Computed values

compound	space group	case	theory	volume [Å^3/atom]	observed
ZrGa2O5	Cmcm	-	SevenNet-l3i5 (machine-learned potential)	13	-
Zn3Pb2S5	R3m	-	PET-OMAD-S (machine-learned potential)	24	-
VHfS2Se2	C2/m	-	r2SCAN+rVV10	21	-
WNb2Hf2C5	R3m	-	GGA-PBEsol	11	-
Cu3Co4Ni5	Pmm2	at 5 GPa	EAM (force field)	11	-
PtSn4	Ccce	-0.5% uniaxial strain along [100]	PET-OMat-S (machine-learned potential)	25	unstrained PtSn4 (Ccce): volume 23.39 Å³/atom (diffraction)
TaFeNi2	P4/mmm	-	r²SCAN	12	-
CrHf3N4	R-3m	-	GGA-PBEsol	11	-